Computed values

Mo2SSe3 (P3m1), +2% biaxial strain in the (0001) plane by LDA => harmonic average of the effective mass of holes over crystal directions 0.809 m0, strain energy 11.54 meV atom⁻¹, ⟨σ∥⟩ (tension positive) 4.732 GPa
wurtzite MgO, +1.6% strain applied along the [0001] axis by rigid-ion Morse (force field) => mean atomic volume 12.1 Å^3/atom; vs measured: unstrained MgO (Fm-3m): volume 9.35 Å³/atom (300 K, diffraction)